Calculated properties

| Crystal | Symmetry | Case | Method | Remark | Result | lab value |
|---|---|---|---|---|---|---|
| geikielite (MgTiO3) | R-3 | - | PBE | - | E_form -2.94 eV per atom | formation enthalpy = -1576.2 kJ/mol, or -3.2672 eV/atom |
| HfIr3 | Pm-3m | - | MACE-MPA-0 (machine-learned potential) | - | volume per atom 15.7 A^3/atom | volume = 15.23 Å³/atom (diffraction) |
| Mg2CaP2 | P-3m1 | - | PBEsol | - | lowest optical phonon frequency at Γ (imaginary shown as negative) 164.9 1/cm; mean electronic dielectric constant ε_∞ 8.169; orientation-averaged phonon thermal conductivity at 300 K 7.505 W/(m K); phonon thermal conductivity perpendicular to the c-axis at 300 K 7.553 W/(m K); lattice thermal conductivity in the c direction at 300 K 7.407 W/(m K); isotopically pure lattice thermal conductivity κ_pure at 300 K, averaged over x, y and z 7.687 W/(m K) | - |
| Ba2N | R-3m | +1% equibiaxial strain in (0001) | SevenNet-l3i5 (machine-learned potential) | - | volume per atom 36.5 A^3/atom | unstrained Ba2N (R-3m): volume = 35.03 Å³/atom (293 K, diffraction) |
| W2TaCu | P4mm | - | r²SCAN | - | (ρλ)_avg over directions 19.71 10⁻¹⁶ Ω m²; ρλ perpendicular to the c-axis 20.05 10⁻¹⁶ Ω m²; ρλ product along [001] 19.06 10⁻¹⁶ Ω m²; ν_H 0.313; longitudinal sound velocity v_l (polycrystalline) 4.878 km/s; v_t (polycrystal) 2.543 km/s | - |
| InCuSn2 | P-6m2 | - | r2SCAN+D3(BJ) | doubtful | mean carrier speed at the Fermi energy 11.01 10⁵ m/s | - |
| AlInSb2 | P-4m2 | lattice parameters set to GaAlSb2 values | PBEsol | - | calculated E_g (direct) 1.065 eV | - |
| Al2CaSe4 | I-4 | - | PET-OMAD-S (machine-learned potential) | - | elastic stiffness constant C44 15.36 GPa; ν_H 0.279; longitudinal sound velocity v_l (polycrystalline) 3.425 km/s; v_t (polycrystal) 1.896 km/s; Debye temperature from elastic constants 214.1 K | - |
| 3C-SiC | - | [111] axis strained uniaxially by +4.5% | HSE06 | - | calculated E_g (direct) 5.375 eV | unstrained SiC (3C, F-43m): smallest direct gap = 6.0 eV (298 K) |
| Ti2CS | P63/mmc | -1% equibiaxial strain in (0001) | r²SCAN | - | volume per atom 12.3 A^3/atom | unstrained Ti2CS (P63/mmc): volume = 12.49 Å³/atom (diffraction) |
| B19 IrW | - | +0.75% equibiaxial strain in (001) | PBEsol | - | volume per atom 14.9 A^3/atom | unstrained IrW (Pmma): volume = 14.78 Å³/atom (diffraction) |
| NiAs-type CuSn | - | -1.2% equibiaxial strain in (0001) | PBEsol | - | ρ_ab (phonon-limited, 300 K) 4.813 uOhm cm; phonon-limited resistivity along the c axis at 300 K 6.398 uOhm cm; electron-phonon interaction constant lambda 0.307; electron MFP at 300 K 17.75 nm | - |
| L12 Rh3Ti | - | - | r²SCAN | without LO-TO splitting | maximum zone-center phonon frequency (no LO-TO splitting) 221 1/cm | - |
| ZnSiN2 | R3m | -1.5% equibiaxial strain in (0001) | HSE06@PBE | - | calculated band gap 2.27 eV | - |
| antifluorite Na2Se | Fm-3m | - | GLLB-SC | - | m_e* 0.31 m_0 | - |
| MgGeP2 | P3m1 | - | PBE | - | mean carrier speed at the Fermi energy 2.507 10⁵ m/s | - |
| HfZrC2 | R-3m | - | MACE-MPA-0 (machine-learned potential) | without LO-TO splitting | maximum zone-center phonon frequency (no LO-TO splitting) 686 1/cm | - |
| NbTaC2 | P4/nmm | - | LDA | - | DOS near E_F (about ±0.2 eV) 0.342 states/eV per atom | - |
| MoP | P-6m2 | +4.5% biaxial strain in the (10-10) plane | PET-OMat-S (machine-learned potential) | - | energy relative to the unstrained structure 77.85 meV per atom; avg. in-plane stress (+ = tension) 17.64 GPa | - |
| GaTi2 | P63/mmc | -4.5% equibiaxial strain in (0001) | PBEsol | - | (0001) out-of-plane strain 2.678 % | - |
| NaCl-type YSe | - | +1% equibiaxial strain in (001) | PBE | - | volume per atom 24.4 A^3/atom | unstrained YSe (Fm-3m): volume = 23.19 Å³/atom (diffraction) |
| rock-salt ZrC | Fm-3m | [110]–[001] shear strain: +2.25% | PBEsol | - | ⟨d_NN⟩ 2.334 angstrom; shortest Zr–neighbor distance in the first coordination shell 2.334 angstrom; maximum first-shell bond length around zirconium 2.335 angstrom | - |
| IrCuAl | P3m1 | - | SevenNet-0 (machine-learned potential) | - | E_form -0.29 eV per atom | - |
| TaWGe2Si2 | P4/mmm | - | r²SCAN | - | elastic stiffness constant C33 433.8 GPa; elastic stiffness constant C44 191.1 GPa; directionally averaged bare plasma frequency 3.939 eV; basal-plane Drude plasma energy ħω_p 4.484 eV; (ρλ)_avg over directions 22.90 10⁻¹⁶ Ω m²; ρλ perpendicular to the c-axis 17.86 10⁻¹⁶ Ω m² | - |
| zinc-blende InP | F-43m | +1.5% uniaxial strain along [001] | PET-MAD-S 1.6 (machine-learned potential) | - | energy relative to the unstrained structure 1.021 meV per atom; tension-positive uniaxial stress 0.827 GPa | - |
| PtZrGe | F-43m | [110] axis strained uniaxially by -3% | GW (G0W0 from PBE) | - | calculated E_g (direct) 2.164 eV | - |
| OsAl2 | I4/mmm | -0.5% biaxial strain in the (110) plane | HSE06@PBE | - | calculated E_g (direct) 2.019 eV | - |
| AuMg | P4/nmm | - | SCAN | - | volume per atom 17.9 A^3/atom | AuMg (Pm-3m): volume = 17.48 Å³/atom (diffraction) |
| InGaN2 | R3m | +3.6% uniaxial strain along [0001], other dimensions held | PET-OMat-S (machine-learned potential) | - | energy relative to the unstrained structure 15.81 meV per atom; tension-positive uniaxial stress 9.885 GPa | - |
| c-BAs | - | biaxially strained by +3% in the (001) plane, cell otherwise fixed | WC | - | hole effective mass m_h* harmonically averaged over directions 0.215 m_0 | - |
| 2H-Si | - | -1.5% equibiaxial strain in (10-10) | PBEsol | - | volume per atom 19.6 A^3/atom | unstrained Si (Fd-3m): volume = 20.02 Å³/atom (298 K, diffraction) |
| RbBr | Fm-3m | lattice parameters set to RbI values | LDA | - | ν_H 0.138; longitudinal sound velocity v_l (polycrystalline) 2.113 km/s; v_t (polycrystal) 1.369 km/s; Debye temperature from elastic constants 125.4 K | unstrained RbBr (B1, Fm-3m): transverse speed of sound = 1.37 km/s (polycrystal); unstrained RbBr (NaCl structure, Fm-3m): longitudinal speed of sound = 2.587 km/s (polycrystal, derived from elastic constants and density, VRH average); unstrained RbBr (phase not stated): Debye temperature = 130 K (100 to 300 K, calorimetric, chosen to fit specific heat at 100-300 K); unstrained RbBr (rock salt, Fm-3m): Poisson's ratio = 0.298 (single crystal, 295 K, Hill average of single-crystal constants, ultrasonic pulse) |